1. α-LiAlO₂: WC calculated lowest direct band-gap energy E_dir 6.493 eV
2. CuAl2-type AgIn₂, (001)-plane biaxial strain: -0.5%: PBEsol ab-plane electron-phonon resistivity at 300 K 9.380 micro-ohm cm, ρc (phonon-limited, 300 K) 10.67 micro-ohm cm, e-ph coupling constant 0.599, conduction-electron mean free path at 300 K 10.13 nm
3. rock-salt TiC, (110)-plane biaxial strain: +1.6%: GFN1-xTB (tight binding) (remark: without LO-TO splitting) highest phonon wavenumber at q = 0 (without LO–TO splitting) 378 cm⁻¹
4. trigonal ScAgSe₂ (space group P-3m1, No. 164), (0001)-plane biaxial strain: -0.75%: rev-vdW-DF2 electron effective mass m* 0.47 mₑ
5. rutile GeO₂ (space group P4₂/mnm, No. 136), (001)-plane biaxial strain: -0.5%: PBEsol transverse sound velocity vt of the polycrystalline aggregate 4.652 km s⁻¹, Debye temperature from elastic constants 731.5 K [measured: unstrained GeO2 (rutile, P42/mnm): transverse speed of sound = 4.85 km/s (polycrystal); unstrained GeO2 (tetragonal, P42/mnm): Debye temperature = 870 K]
6. tetragonal LaC₂, under 4 GPa: PET-OMat-S (machine-learned potential) V/N 16.4 A^3/atom [measured: LaC2 (I4/mmm) at ambient pressure: volume = 16.95 Å³/atom (diffraction)]
7. TaMo (space group P4/mmm), 3 + 3 superlattice: revPBE DOS within ~0.4 eV of EF 0.654 states/eV per atom
8. 3C-SiC, under +3.6% shear between [001] and [110]: PBEsol nearest-neighbor distance averaged over all atoms 1.869 angstrom, minimum distance from Si to its nearest neighbors 1.869 angstrom, longest Si bond length in the first coordination shell 1.907 angstrom
9. tetragonal TaAs (space group I4₁md, No. 109): PET-OMAD-S (machine-learned potential) (remark: without LO-TO splitting) highest phonon wavenumber at q = 0 (without LO–TO splitting) 263 cm⁻¹ [measured: highest zone-centre phonon = 261 cm⁻¹ (at room temperature, by polarised Raman scattering, on a single crystal)]
10. spinel Mg₂SiO₄: PET-OMAD-S (machine-learned potential) V/N 9.4 A^3/atom [measured: volume = 9.36 Å³/atom (diffraction)]
11. hcp Mg, under 2 GPa: PBEsol K0 46 GPa [measured: Mg (P63/mmc) at ambient pressure: bulk modulus = 35.7 GPa]
12. wurtzite BP, [0001] axis strained uniaxially by +2%: LDA calculated lowest direct band-gap energy E_dir 2.764 eV [measured: BP (F-43m): smallest direct gap = 4.25 eV (film, photo- and electroreflectance)]
13. cubic SrClF (space group F-43m, No. 216): HSE06@PBE calculated band gap Eg 7.73 eV
14. cubic PtAuCu₆ (space group Fm-3m, No. 225): EAM (force field) isotropic shear modulus μ (Hill approximation) 36.90 GPa, Hill Young's modulus EH 100.5 GPa, highest zone-center phonon frequency of the computed cell 255.4 cm⁻¹, enthalpy of mixing ΔH_mix from the Pm-3m end members AuCu₃ and PtCu₃ 41.93 meV atom⁻¹, Poisson's ratio (Hill) 0.361, longitudinal acoustic velocity (polycrystalline average) 3.617 km s⁻¹
15. trigonal TiNbN₂ (space group P-3m1, No. 164): PET-MAD-S 1.6 (machine-learned potential) heat of formation -1.64 eV atom⁻¹
16. tetragonal HfNbC₂ (space group P4/mmm, No. 123): PBEsol density 10.61 g/cm3, nearest-neighbor distance averaged over all atoms 2.257 angstrom, length of lattice vector a 3.200 angstrom, unit-cell edge length c 4.514 angstrom, mean Hf-site bond distance (CN = 6) 2.261 angstrom
17. L10 TiAl, (001) biaxial strain, ε∥ = +3%, ε⊥ = 0: EAM (force field) (remark: without LO-TO splitting) highest phonon wavenumber at q = 0 (without LO–TO splitting) 358 cm⁻¹
18. inverse perovskite Sr₃NSb, (111)-plane biaxial strain: +0.8%: WC calculated lowest direct band-gap energy E_dir 0.221 eV [measured: Sr3NSb (Pm-3m): optical gap = 1.15 eV (at an unstated temperature, by diffuse reflectance, on a powder)]
19. face-centered cubic Pd, [001] axis strained uniaxially by +2.4%: PET-OMat-S (machine-learned potential) V/N 15.4 A^3/atom [measured: unstrained Pd (Fm-3m): volume = 14.75 Å³/atom (diffraction)]
20. tetragonal ordered InP₀.₅As₀.₅ (space group P-4m2, No. 115): GW (G₀W₀@PBE) calculated lowest direct band-gap energy E_dir 0.588 eV
21. scheelite HfGeO₄: PET-OMAD-S (machine-learned potential) V/N 10.2 A^3/atom [measured: volume = 10.34 Å³/atom (diffraction)]
22. tetragonal ordered Al₀.₅Ga₀.₅P (space group P-4m2, No. 115): PBEsol+D3(BJ) enthalpy of mixing ΔH_mix from the F-43m end members GaP and AlP 3.801 meV atom⁻¹
23. cubic Sc₃PbC (space group Pm-3m, No. 221): LDA DOS within ~0.2 eV of EF 0.485 states/eV per atom
24. fluorite-type AuGa₂: revPBE V/N 20.7 A^3/atom [measured: volume = 18.57 Å³/atom (diffraction)]